First-principles data

In2AsN [P-4m2, #115]; PET-MAD-S 1.6 (machine-learned potential); enthalpy of mixing ΔH_mix from the F-43m end members InN and InAs: 189.4 meV per atom
Ni3PtPd2Au2 [Fmm2]; MACE-MPA-0 (machine-learned potential); Hill shear modulus: 47.71 GPa; Young's modulus E in the Hill approximation: 130.0 GPa; highest phonon frequency at q = 0 for the cell used in the calculation: 216.4 1/cm; enthalpy of mixing ΔH_mix from the Pmm2 end members Pt2PdAu and Ni2PdAu: -19.17 meV per atom
(110) Mn2PdNi surface [P4/mmm, #123], 6.1 Å thin film; vdW-DF-C09 (remark: doubtful: it includes the strain energy of another functional's geometry); surface energy per unit area: 2.29 J/m2
Ti3Ag [P63/mmc], (0001) surface, 4.8 Å film; DFT-LDA (remark: doubtful: it includes the strain energy of another functional's geometry); surface energy per unit area: 1.92 J/m2
beta-BaZn2As2 [I4/mmm, #139], neutral Zn_As, supercell of 25 atoms; r2SCAN meta-GGA; electronic density of states near the Fermi level (within about 0.4 eV): 0.208 states/eV per atom
PtGe4 [P4/nbm]; DFT (PBEsol); a-axis length: 6.016 Å; lattice parameter c: 4.858 Å; crystal density: 9.173 g/cm^3; ⟨dNN⟩: 2.593 Å; minimum interatomic distance: 2.593 Å
(110) Fe3CoB2 surface [Fmm2, #42], 7.2 Å thin film; r2SCAN meta-GGA; calculated energy gap: 0.00 eV
rock-salt PbTe [Fm-3m], (110) surface, 9.1 Å film; DFT (PBE); electron affinity χ: 3.85 eV; vs measured: PbTe (Fm-3m): electron affinity = 4.6 eV (photoemission)
La2Zn [I4/mcm, #140]; DFT (PBEsol); Debye temperature ΘD from the average sound velocity: 191.0 K
Al3BN4 [Cm, #8]; PBE+D3(BJ) (remark: doubtful: the cell and its end members may not have kept one structure); enthalpy of mixing ΔH_mix from the P63mc end members BN and AlN: 228.1 meV per atom
1T-SnSSe; PBE0@PBE; calculated energy gap: 2.09 eV; vs measured: SnSSe (alloy, P-3m1): band gap = 1.59 eV (nanostructure, diffuse reflectance)
MgLa6In [Cm, #8]; DFT (PBE); cell volume per atom: 33.8 A^3/atom
MoSeS [P-3m1, #164], N_S (site 2 of 2), 1-in-12 replacement; r2SCAN+rVV10; calculated E_gap (HOMO-LUMO): 0.000 eV
Ge3C5 [P-43m, #215]; DFT (PBE); crystal density: 5.564 g/cm^3; ⟨dNN⟩: 1.783 Å; a-axis length: 4.361 Å; C–neighbour distance averaged over the 4 closest atoms: 1.851 Å; Ge–neighbour distance averaged over the 4 closest atoms: 1.973 Å
GeZrO4 [Cmmm], (100) surface, 6.6 Å film; DFT (PBE); calculated energy gap: 1.64 eV
CdMgSSe [R3m, #160], neutral S_Se, 28-atom host supercell, chemical potentials taken from the elemental phases; PET-OMAD-S (machine-learned potential); formation enthalpy: -0.34 eV